Simulation summary

Compound  Space group  Case  Functional  Atomic volume [A^3/atom]  measured
BaSr2Cu  P4mm  -  PET-OMAD-S (machine-learned potential)  39.3  -
marcasite-type RuSb2  Pnnm  -  r2SCAN+rVV10  21.3  volume 21.05 Å³/atom (diffraction)
In3Al3P2Sb4  P3m1  at a pressure of 1.5 GPa  DFT-PBEsol  28.0  -
CsKPdCl4  Pmmm  biaxially strained by -1.5% in the (001) plane  DFT-PBEsol  31.6  -
L12 VNi3  Pm-3m  -  PET-OMat-S (machine-learned potential)  11.3  VNi3 (I4/mmm): volume 11.31 Å³/atom (diffraction)
AgCuSb  F-43m  -3% biaxial strain in the (001) plane  DFT-PBEsol  18.6  -
CaZr2Pd2  I4/mmm  -  MS1  23.2  -
CuSnAsTe  R3m  -  DFT (LDA)  26.4  -
Cu2Ga2STe3  C2  biaxially strained by -1% in the (001) plane  hybrid DFT (HSE06)  25.0  -
In5AlP4As2  P3m1  biaxially strained by +1.6% in the (0001) plane  PET-MAD-S 1.6 (machine-learned potential)  26.3  -
LiAlS2  P3m1  -  hybrid DFT (HSE06)  17.1  -
HgZnS2  Pna2_1  biaxially strained by -1% in the (001) plane  optB88-vdW  23.2  -
Zr6ScGa2N3  C2/m  -  hybrid DFT (HSE06)  16.7  -
MgCdSn2P2As2  P1  [100] axis strained uniaxially by +1.5%  hybrid DFT (HSE06)  26.7  -
Ta3Nb4  I4/mmm  -0.75% biaxial strain in the (110) plane  HSEsol  17.5  -
LaRuNiP2  I-4m2  -  MACE-MPA-0 (machine-learned potential)  17.1  -
Ga4P3As  R-3m  -  GFN1-xTB (tight binding)  18.8  -
MgGeN2  I-42d  at a pressure of 6 GPa  DFT-PBEsol  11.3  -
ScAuGe  P6_3mc  -  hybrid DFT (HSE06)  18.6  volume 18.34 Å³/atom (diffraction)
InGa2Te2Se  Cm  biaxially strained by +1.5% in the (001) plane  r2SCAN+rVV10  31.2  -
Ag2AuCu5  Cmmm  -  DFT-PBEsol  13.5  -
K4SeSO6  P3m1  -3% biaxial strain in the (0001) plane  MS0  18.2  -
TiMo2Zr6N3  C2/m  -  DFT-PBEsol  16.3  -
MoN2  P63/mmc  +2.4% uniaxial strain along [1-100]  optB86b-vdW  9.6  -
Li3ReO4  I-42m  at 10 GPa  DFT (r2SCAN)  9.4  -
PtCu  Pm-3m  -  DFT-PBEsol  13.2  -
SrCaTe2  P4/mmm  -  PET-OMat-S (machine-learned potential)  35.5  -
CuAlSe2  Pm  at a pressure of 0.5 GPa  HSE06+D3(BJ)  19.7  CuAlSe2 (I-42d) at ambient pressure: volume 21.54 Å³/atom (diffraction)
In2S3  C2/m  biaxially strained by +1% in the (001) plane  DFT (LDA)  22.5  unstrained In2S3 (R-3c): volume 21.83 Å³/atom (diffraction)
BaPdZn2  R-3m  biaxially strained by +1.2% in the (0001) plane  HSE12s+SOC  25.4  -
Ca6Se3O2  C2/m  -1% biaxial strain in the (001) plane  DFT (r2SCAN)  22.4  -
ZrTiS4  P-3m1  -0.75% biaxial strain in the (0001) plane  r2SCAN+D3(BJ)  20.6  -